crystal & symmetry & system & method & remark & volume [Å^3/atom] & experiment \\
\hline
Zr$_3$Pd$_2$Si$_4$ & C2/m & - & r2SCAN & - & 16.6 & - \\
AlGaS$_2$Te & Pmm2 & - & HSE06 & - & 25.9 & - \\
Sc$_4$AuAg$_2$Cd & R$\bar{3}$m & - & r²SCAN+SOC & - & 20.2 & - \\
Ir$_2$Ni & P$\bar{3}$m1 & -0.75% biaxial strain parallel to (11$\bar{2}$0) & PBEsol & - & 12.9 & - \\
Sc$_2$ZnSb$_4$ & P$\bar{4}$m2 & -0.8% biaxial strain parallel to (001) & r2SCAN & - & 24.2 & - \\
Ti$_2$SnPtS$_8$ & P3m1 & - & GFN1-xTB (tight binding) & doubtful: it relaxed to a cell whose proportions differ from the given one's by over 8% & 17.1 & - \\
InBrI2 & P-1 & at 4 GPa & rev-vdW-DF2 & - & 31.7 & - \\
Ga$_6$PAs$_5$ & R3 & - & GFN1-xTB (tight binding) & - & 23.7 & - \\
Ag$_7$Cu & Fm$\bar{3}$m & - & SG4 & - & 16.1 & - \\
Cu2HgSnTe4 & I-4 & - & LDA & - & 28.7 & - \\
HfAl$_3$C$_3$Si & R3m & - & r2SCAN & - & 12.2 & - \\
Mg$_3$Sn$_4$GeO$_8$ & Pm & P = 3 GPa & rev-vdW-DF2 & - & 15.2 & - \\
Pb4ZnS2Se3 & R-3m & - & r2SCAN & - & 26.0 & - \\
AgHg2InSe2S2 & Pc & - & PET-OMat-S (machine-learned potential) & - & 27.9 & - \\
RhC$_6$N$_6$H$_3$ & P$\bar{3}$1m & +2.4% biaxial strain parallel to (0001) & rVV10 & doubtful: it relaxed to a cell whose proportions differ from the given one's by over 8% & 14.0 & - \\
MoRu5 & Cmmm & at 6 GPa & vdW-DF-cx & - & 13.6 & - \\
strontium metatantalate & P4/mmm & +2% biaxial strain parallel to (001) & HSE06 & - & 14.1 & unstrained SrTa2O6 (Pnma): volume = 13.12 Å³/atom (diffraction) \\
Ti$_2$Sn$_3$S$_2$Se$_8$ & P3m1 & - & r²SCAN+D3(BJ) & - & 24.0 & - \\
ordered Zn$_{0.5}$Hg$_{0.5}$Se & P2$_1$/m & - & r²SCAN+rVV10 & - & 25.8 & - \\
MgPd2Ag & Fm-3m & - & optB88-vdW & - & 16.3 & - \\
V$_4$MnIr$_5$ & P4/mmm & - & MACE-MPA-0 (machine-learned potential) & - & 13.9 & - \\
Zn$_2$InBi$_2$ & I4/mmm & - & PET-OMAD-S (machine-learned potential) & - & 25.2 & - \\
Y$_2$ZrIr$_3$ & P4/mmm & -1% biaxial strain parallel to (001) & PBEsol & - & 18.5 & - \\
Ba$_2$SrZr$_3$O$_9$ & Cmm2 & - & SevenNet-l3i5 (machine-learned potential) & - & 15.2 & - \\